{"compound": "SrMn2F6", "space_group": "C2/m", "system": "(010) surface plane, 8.1 Å thick film", "method": "r2SCAN+rVV10", "remark": "not the ground state", "maximum atom-resolved spin moment [μ_B]": 4.407}
{"compound": "NpO2", "space_group": "Fm-3m", "system": "substitutional lanthanum on the neptunium site, site fraction 1/8", "method": "PBEsol", "maximum atom-resolved spin moment [μ_B]": 2.555}
{"compound": "Ca2MnBr6", "space_group": "C2/m", "system": "two-dimensional crystal, 2-layer", "method": "LDA+U", "maximum atom-resolved spin moment [μ_B]": 4.603}
{"compound": "LiMnF4", "space_group": "P21/c", "system": "(010) surface, 4.6 Å film", "method": "r²SCAN", "maximum atom-resolved spin moment [μ_B]": 3.358}
{"compound": "PrTeCl", "space_group": "P4/nmm", "system": "(100) surface plane, 4.4 Å thick film", "method": "r²SCAN", "maximum atom-resolved spin moment [μ_B]": 2.102}
{"compound": "PbFCl-type GdOCl", "system": "(100) surface plane, 5.8 Å thick film", "method": "HSE06", "maximum atom-resolved spin moment [μ_B]": 6.852}
{"compound": "Pb2HfRuO6", "space_group": "I4/m", "method": "HSE06", "maximum atom-resolved spin moment [μ_B]": 1.543}
{"compound": "Tl2ReCl2Br4", "space_group": "C2/m", "system": "(001) surface plane, 5.9 Å thick film", "method": "optB88-vdW", "remark": "not the ground state", "maximum atom-resolved spin moment [μ_B]": 2.241}
{"compound": "GdH2O2Cl", "space_group": "P21/m", "method": "LDA+U", "maximum atom-resolved spin moment [μ_B]": 6.865}
{"compound": "MgMnIn4S8", "space_group": "R3m", "method": "AM05", "remark": "not the ground state", "maximum atom-resolved spin moment [μ_B]": 4.326}
{"compound": "Ho2CF2", "space_group": "P-3m1", "method": "HSE12", "maximum atom-resolved spin moment [μ_B]": 3.976}
{"compound": "CrMnSe4", "system": "two-dimensional crystal", "method": "HSE06", "maximum atom-resolved spin moment [μ_B]": 3.626}
{"compound": "CoSb2O3Br2", "space_group": "P-1", "system": "two-dimensional crystal, 2-layer", "method": "HSE06", "remark": "not the ground state", "maximum atom-resolved spin moment [μ_B]": 2.691}
{"compound": "diamond cubic Sn", "system": "cobalt substitutional, site fraction 1/32", "method": "HSE12", "maximum atom-resolved spin moment [μ_B]": 2.415}
{"compound": "Ba2NiTe4O10Cl2", "space_group": "P-1", "method": "r²SCAN", "maximum atom-resolved spin moment [μ_B]": 1.646}
{"compound": "K2Na3LiNi2O4", "space_group": "C222", "method": "HISS", "maximum atom-resolved spin moment [μ_B]": 0.918, "alloy formation enthalpy from the I4/mmm parent compounds KNa2NiO2 and KLi2NiO2 [meV per atom]": 12.42}
{"compound": "FeBi2HfO6", "space_group": "P21/c", "system": "(010) surface plane, 9.0 Å thick film", "method": "PBEsol", "maximum atom-resolved spin moment [μ_B]": 3.394}
{"compound": "SrV2MoO8", "space_group": "C2/m", "method": "HSE06", "maximum atom-resolved spin moment [μ_B]": 1.469}
{"compound": "ScCu2O4", "space_group": "C2/c", "method": "LDA", "maximum atom-resolved spin moment [μ_B]": 0.001}
{"compound": "K2MoOF5", "space_group": "I4mm", "method": "r²SCAN", "maximum atom-resolved spin moment [μ_B]": 0.893}
{"compound": "GdTe2", "space_group": "P4/nmm", "method": "PBEsol+SOC", "maximum atom-resolved spin moment [μ_B]": 6.671, "maximum on-site orbital magnetic moment (absolute value) [μ_B]": 0.198}
{"compound": "Li2BF5", "space_group": "Fddd", "system": "Ge substituting for B, 1 in 4", "method": "r²SCAN", "remark": "doubtful: two programs disagree under PBEsol", "maximum atom-resolved spin moment [μ_B]": 0.384}
{"compound": "NaCrF6", "space_group": "Fm-3m", "system": "(001) surface, 4.1 Å film", "method": "r2SCAN+rVV10", "maximum atom-resolved spin moment [μ_B]": 0.882}
{"compound": "AgTlRhF6", "space_group": "P312", "method": "HSE06", "maximum atom-resolved spin moment [μ_B]": 0.759}
{"compound": "CaMn2Bi2", "space_group": "P-3m1", "method": "rSCAN", "maximum atom-resolved spin moment [μ_B]": 4.264, "experimental value": "ordered moment 3.85 μB (trigonal CaAl2Si2-type, for Mn, neutron diffraction)"}
{"compound": "double perovskite CrMn2SbO6", "method": "r²SCAN", "remark": "not the ground state", "maximum atom-resolved spin moment [μ_B]": 4.358, "experimental value": "ordered moment 4.8 μB (for Mn, 2 K, neutron powder diffraction)"}
{"compound": "NiSb15Te12", "space_group": "Cm", "method": "LDA+U", "remark": "doubtful", "maximum atom-resolved spin moment [μ_B]": 0.203}
{"compound": "MnBiS2Cl", "space_group": "Pnma", "system": "(010) surface plane, 5.7 Å thick film", "method": "LDA", "remark": "not the ground state", "maximum atom-resolved spin moment [μ_B]": 4.469}
{"compound": "Ca3FeO4", "space_group": "Pm-3m", "method": "HSEsol", "maximum atom-resolved spin moment [μ_B]": 3.731}
{"compound": "Zn2AlIn2MnS8", "space_group": "C2/m", "method": "HSE06", "maximum atom-resolved spin moment [μ_B]": 4.123}
{"compound": "Li2MnTeO6", "space_group": "C2", "method": "r²SCAN", "maximum atom-resolved spin moment [μ_B]": 2.622}
{"compound": "La4LuScO9", "space_group": "Cm", "system": "substitutional chlorine on the oxygen site (site 1 of 9), site fraction 1/18", "method": "HSE06", "remark": "doubtful: the result may have an error that comes from the set-up or the analysis", "maximum atom-resolved spin moment [μ_B]": 0.093}